Computed values

[HISS+SOC] Be2Pb2P3Sb (C2): V/N = 22.1 Å^3/atom
[DFT-PBEsol] EuSi2 (I4/mmm): lowest optical-branch frequency at the BZ center (negative for an imaginary mode) = 177.2 cm⁻¹
[PET-OMat-S (machine-learned potential)] IrGe2 (I4/mcm): V/N = 16.4 Å^3/atom
[DFT-HSE06] TiSiTa2C4 (P2/m): calculated band gap = 0.00 eV
[PET-OMat-S (machine-learned potential)] Ge2Si (P3m1): V/N = 22.6 Å^3/atom
[HISS] La2AgIn3 (P3m1), external pressure of 6 GPa: density of states N(E) averaged over approximately EF ± 0.2 eV = 0.124 states/eV per atom
[M06-SX] Hf2Si (I4/mcm), +2% uniaxial strain along [110]: calculated band gap = 0.00 eV
[Stillinger-Weber (force field)] Zn3CdS4 (P-43m): ZnS–CdS mixing energy (F-43m endmembers as reference) = 9.970 meV per atom
[DFT-PBEsol] LiTlSSe (I212121): V/N = 24.9 Å^3/atom
[DFT-HSE06] LiAuO2 (C2/m): calculated direct band gap = 3.384 eV, median photon energy of the optical transitions = 7.565 eV
[DFT-PBEsol] hexagonal Co3N, uniaxial strain ε = +0.75% along [0001]: magnetization M = 0.62 μB/atom
[DFT-r2SCAN] ZrPtPdAu (Pmmm): V/N = 17.0 Å^3/atom
[DFT-PBEsol] MgPtGa3 (I4mm) (remark: without LO-TO splitting): top zone-centre optical mode = 240 cm⁻¹
[DFT-r2SCAN] Zr6AlO (R-3): ΔHf = -0.84 eV per atom
[DFT-r2SCAN] BaSr3Cl4I4 (I4mm) (remark: doubtful): average electron effective mass = 0.56 m₀
[r2SCAN+D4] In5PAsSb3 (R3m) (remark: doubtful: it includes the strain energy of another functional's geometry): ΔHf = -0.24 eV per atom
[DFT-r2SCAN] CdZn2Te3 (Cc): reciprocal of the direction-averaged inverse hole effective mass = 0.222 m₀
[DFT-r2SCAN] rhombohedral Ca3SiO5, uniaxial strain ε = +1% along [0001]: mean ε_trans = -0.206 %
[DFT-PBEsol] La4CuGa (P4/mmm) (remark: without LO-TO splitting): top zone-centre optical mode = 138 cm⁻¹
[Stillinger-Weber (force field)] zinc-blende CdS: V/N = 24.8 Å^3/atom; vs experiment: volume = 24.81 Å³/atom (diffraction)
[SevenNet-0 (machine-learned potential)] Ca2Pd3Ga (R-3m): bulk modulus B0 = 90 GPa
[SevenNet-0 (machine-learned potential)] Hf4VRu (P4/mmm) (remark: not the ground state; without LO-TO splitting): top zone-centre optical mode = 188 cm⁻¹
[vdW-DF3-opt2] LiCo2P2 (I4/mmm), on the lattice of MgCo2P2: density of states N(E) averaged over approximately EF ± 0.2 eV = 0.605 states/eV per atom
[TASK] Li4AuBr5 (R3m): reciprocal of the direction-averaged inverse hole effective mass = 1.901 m₀
[DFT (LDA)] Ag2Al2STeSe2 (C2) (remark: doubtful: it includes the strain energy of another functional's geometry): ΔHf = -0.53 eV per atom
[DFT-r2SCAN] Zr2Sn (I4/mmm): density ρ = 7.407 g/cm^3, mean nearest-neighbour distance = 3.073 Å, cell length a = 3.728 Å, c-axis lattice parameter = 9.715 Å, ⟨d⟩ from the Zr site to its 14 NNs = 3.299 Å
[SCAN+rVV10] Mg4Cu3In (P4/mmm): density of states N(E) averaged over approximately EF ± 0.2 eV = 0.257 states/eV per atom
[HSE03] Mg4CuGa (I422): calculated band gap = 0.00 eV
[PET-OMat-S (machine-learned potential)] HgCdSSe (P63mc): shear modulus (VRH average) = 14.94 GPa, VRH Young's modulus = 40.48 GPa, elastic constant C11 = 67.06 GPa, elastic constant C12 = 39.20 GPa, elastic constant C13 = 31.69 GPa, elastic constant C33 = 78.05 GPa
[DFT-r2SCAN] SrLi2O2 (I41/amd): V/N = 13.6 Å^3/atom
[DFT-r2SCAN] AlTaO4 (P2/c): V/N = 10.0 Å^3/atom; vs experiment: AlTaO4 (C2/m): volume = 11.73 Å³/atom (diffraction)
[rVV10] PF5 (P63/mmc), external pressure of 1.5 GPa (remark: without LO-TO splitting): top zone-centre optical mode = 939 cm⁻¹